DFT-LDA run on wurtzite InN (remark: doubtful) finished: C44 = 48.68 GPa, νH = 0.329, estimated Vickers hardness (empirical correlation) = 8.398 GPa, polycrystalline longitudinal sound velocity = 5.586 km s⁻¹, vt (polycrystal) = 2.818 km s⁻¹, θD from elastic constants = 379.1 K [expt.: Knoop hardness = 1140 kgf/mm² (wurtzite), Debye temperature = 660 K (298 K); InN (P63mc): C44 = 55 GPa (film, grazing-incidence inelastic x-ray scattering)]
GGA-PBEsol run on cubic Ba3GeSe4 in #221 finished: C44 = 13.48 GPa
PET-OMat-S (machine-learned potential) run on BiInNi2O6 in R3 finished: C44 = 67.00 GPa, νH = 0.301, polycrystalline longitudinal sound velocity = 5.528 km s⁻¹, vt (polycrystal) = 2.947 km s⁻¹, θD from elastic constants = 427.4 K
PET-OMat-S (machine-learned potential) run on trigonal Al4In4Sb5As3 in #156 finished: C44 = 19.87 GPa, νH = 0.290, estimated Vickers hardness (empirical correlation) = 3.397 GPa, polycrystalline longitudinal sound velocity = 4.010 km s⁻¹, vt (polycrystal) = 2.179 km s⁻¹, θD from elastic constants = 231.2 K
GGA-PBEsol run on hexagonal HgS in #186, started as P63mc (form 1) finished: C44 = 13.28 GPa, νH = 0.380, polycrystalline longitudinal sound velocity = 3.270 km s⁻¹, vt (polycrystal) = 1.441 km s⁻¹, θD from elastic constants = 164.4 K [expt.: HgS (cinnabar, P3121): longitudinal speed of sound = 2.4 km/s, transverse speed of sound = 1.27 km/s; HgS (phase not stated): Debye temperature = 152 K (calorimetric, extrapolated to 0 K)]
PET-OMat-S (machine-learned potential) run on trigonal S in #152 finished: C44 = 0.81 GPa, νH = 0.222 [expt.: S (amorphous, glassy): Poisson's ratio = 0.379 (273 K)]
PET-OMAD-S (machine-learned potential) run on tetragonal AgGeAs in #131 finished: C44 = 3.93 GPa
EAM (force field) run on CoPdPt in I4mm finished: C44 = 97.34 GPa
SevenNet-l3i5+D3(BJ) (machine-learned potential) run on ScCdInO4 in R3m finished: C44 = 26.18 GPa, νH = 0.382, polycrystalline longitudinal sound velocity = 5.688 km s⁻¹, vt (polycrystal) = 2.490 km s⁻¹, θD from elastic constants = 347.6 K
GGA-PBEsol run on cubic Li in #225 finished: C44 = 11.30 GPa, νH = 0.321 [expt.: Li (bcc, Im-3m): Poisson's ratio = 0.36]
PET-OMat-S (machine-learned potential) run on trigonal Ga6Al2P7As in #156 finished: C44 = 39.07 GPa, νH = 0.245, estimated Vickers hardness (empirical correlation) = 7.038 GPa, polycrystalline longitudinal sound velocity = 6.078 km s⁻¹, vt (polycrystal) = 3.532 km s⁻¹, θD from elastic constants = 421.4 K
PET-OMat-S (machine-learned potential) run on rhombohedral W3CP2 in #155, on the lattice of Ta3CP2 finished: C44 = 120.6 GPa
PET-OMat-S (machine-learned potential) run on rhombohedral Co3PdMn3 in #146 finished: C44 = 74.47 GPa
MACE-MPA-0 (machine-learned potential) run on hexagonal RhCu in #187 finished: C44 = 58.46 GPa, νH = 0.327, polycrystalline longitudinal sound velocity = 5.241 km s⁻¹, vt (polycrystal) = 2.659 km s⁻¹, θD from elastic constants = 374.5 K
GGA-PBE run on CaF2-type PtGa2 finished: C44 = 27.70 GPa
SevenNet-l3i5 (machine-learned potential) run on trigonal Cd2ZnF6 in #164 finished: C44 = 43.32 GPa, νH = 0.406, polycrystalline longitudinal sound velocity = 4.543 km s⁻¹, vt (polycrystal) = 1.807 km s⁻¹, θD from elastic constants = 260.1 K
MACE-MPA-0 (machine-learned potential) run on rhombohedral Sr2HgB2O6 in #166 finished: C44 = 8.01 GPa, νH = 0.394
PET-OMat-S (machine-learned potential) run on In3PSb2 in P3m1 finished: C44 = 17.22 GPa, νH = 0.288, estimated Vickers hardness (empirical correlation) = 3.074 GPa, polycrystalline longitudinal sound velocity = 3.633 km s⁻¹, vt (polycrystal) = 1.983 km s⁻¹, θD from elastic constants = 205.1 K
SevenNet-0 (machine-learned potential) run on MgZn5Se6 in P3m1 finished: C44 = 18.47 GPa
PET-OMAD-S+D3(BJ) (machine-learned potential) run on hexagonal CuCaP in #189 finished: C44 = 80.75 GPa, νH = 0.220, polycrystalline longitudinal sound velocity = 6.289 km s⁻¹, vt (polycrystal) = 3.767 km s⁻¹, θD from elastic constants = 493.3 K
PET-OMat-S (machine-learned potential) run on tetragonal Mn4FeNi5 in #123 finished: C44 = 102.9 GPa
MACE-MPA-0 (machine-learned potential) run on B2NP in P3m1 finished: C44 = 87.19 GPa
PET-OMat-S (machine-learned potential) run on rhombohedral Cr2Pt2SnSb in #160 (remark: not the ground state) finished: C44 = 25.49 GPa
GGA-PBEsol run on tetragonal Ag2HgSnSe4 in #121 finished: C44 = 19.67 GPa, temperature of fusion (T_fus) = 600.3 K, νH = 0.386, polycrystalline longitudinal sound velocity = 3.325 km s⁻¹, vt (polycrystal) = 1.434 km s⁻¹, θD from elastic constants = 160.0 K [expt.: Ag2HgSnSe4 (Pmn21): melting point = 557 °C (congruent)]